Simulation summary

DFT (PBEsol) predicts that GeHfO4 (No. 113) (+1.2% biaxial strain in the (001) plane) has an atomic volume of 11 Å^3/atom. In experiments on unstrained GeHfO4 (I41/a), the volume is 10.34 Å³/atom (diffraction).
SevenNet-l3i5 (machine-learned potential) predicts that In4Ga4P5As3 (Cm) has a bulk modulus B0 of 59 GPa.
DFT (PBE) predicts that Ge2Si3C3Sn2 (R3m) (+0.8% biaxial strain in the (0001) plane) has a (0001) out-of-plane strain of -0.254 %.
DFT (PBE) predicts that ILiO6Pb2 (No. 225) (-3% biaxial strain in the (111) plane) has a CBM effective mass of 0.86 m0.
DFT (PBE) gives the ruthenium cobalt silicide RuCo3Si8 (No. 65) (-0.75% biaxial strain in the (001) plane) an average DOS within approximately ±0.4 eV of the Fermi level of 0.397 states/eV per atom.
DFT (PBEsol) predicts that an isolated sheet of AsClFe2 (+1.6% uniaxial strain along a shortest lattice vector) (remark: doubtful) has an electron work function of 5.3 eV.
r2SCAN meta-GGA predicts that the silver sulfide Ag2S (No. 64) has a calculated E_gap of 0.0 eV. In the lab, Ag2S (α, acanthite, P21/c) shows a band gap of 0.9 eV (300 K, direct).
WC gives epsilon-CW2 (remark: doubtful: it includes the strain energy of another functional's geometry) a formation energy from the elements of -0.1 eV/atom. In the lab, CW2 (P-3m1) shows a formation enthalpy of -26.4 kJ/mol (298 K).
DFT (PBE) predicts that the yttrium scandium gallium nitride YScGaN3 (No. 156) has a Voigt–Reuss–Hill shear modulus of 64.11 GPa, a Young's modulus (Voigt–Reuss–Hill average) of 171.8 GPa, a C11 of 321.1 GPa, a C12 of 130.3 GPa and a C13 of 86.90 GPa.
DFT (PBEsol) gives Ge3N8Zr3 (No. 146) (+2% biaxial strain in the (0001) plane) (remark: doubtful) a directionally averaged hole effective mass (harmonic mean) of 2.011 m0.
DFT (PBEsol) predicts that LaH3 (Fm-3m) (+1% uniaxial strain along [110]) has a strain energy Es of 0.073 meV per atom and a uniaxial stress (tension positive) of 0.550 GPa.
MS2 predicts that the gallium scandium aluminum nitride GaSc3AlN5 (No. 8) has a formation energy from the elements of -1.5 eV/atom.
GFN1-xTB (tight binding) predicts that CGe4Si3Sn2 (No. 160) has a Voigt–Reuss–Hill shear modulus of 24.87 GPa, a Young's modulus (Voigt–Reuss–Hill average) of 67.77 GPa, a C11 of 128.0 GPa, a C12 of 65.98 GPa, a C13 of 55.21 GPa and a C33 of 131.6 GPa.
DFT (PBEsol) gives half-Heusler NiSbTi an average DOS within approximately ±0.2 eV of the Fermi level of 1.075 states/eV per atom, an average electron speed at the Fermi level of 2.477 10⁵ m/s, a direction-averaged ωp of 3.624 eV and a product of resistivity and electron mean free path, averaged over directions of 10.75 10⁻¹⁶ Ω m².
DFT-LDA predicts that the lead indium vanadium oxide Pb2InVO6 (No. 25) (-1% biaxial strain in the (001) plane) has a strain energy Es of 1.558 meV per atom and a mean biaxial stress (tension positive) of -1.839 GPa.
r2SCAN meta-GGA predicts that BMnO4Sn (No. 62) has a largest local spin magnetic moment μ_spin of 3.770 μ_B.
DFT (PBEsol) gives NaCl-type SrTe a mass density of 4.961 g/cc, a nearest-neighbor distance averaged over all atoms of 3.303 angstrom, an a of 6.605 angstrom and a mean distance d_avg of the 6 nearest atoms from the Te site of 3.303 angstrom. When it is measured, the density is 4.83 g/cm³ (rock-salt) and a = 6.66 Å (NaCl type, 298 K).
r2SCAN meta-GGA predicts that Hf2N (P42/mnm) has a formation energy from the elements of -1.4 eV/atom.
DFT (PBEsol) gives Al3Co (Pm-3m) a Poisson's ratio (Voigt–Reuss–Hill average) of 0.293, a longitudinal sound velocity vl (polycrystalline) of 7.170 km/s, a transverse elastic wave velocity in the polycrystal of 3.881 km/s and a Debye characteristic temperature from elastic data of 544.7 K.
SevenNet-l3i5 (machine-learned potential) predicts that intermetallic SrGa2In2 (No. 44) has an atomic volume of 26 Å^3/atom.
DFT-LDA gives the cesium silver yttrium fluoride Cs2AgYF6 (No. 123) (P4/mmm order with 67% unlike pairs) an atomic volume of 18 Å^3/atom.
GW (G0W0@PBEsol) gives Al3As2GaP2 (No. 42) a calculated E_gap of 1.9 eV.
DFT (PBEsol) gives cubic SrTiO3 (Pm-3m) (+3% biaxial strain in the (001) plane) a mean biaxial stress (tension positive) of 10.02 GPa.
r2SCAN meta-GGA predicts that Sn2ZnO3 (C2/m) (+3% biaxial strain in the (001) plane, other dimensions held) (remark: doubtful) has a strain energy Es of 12.78 meV per atom.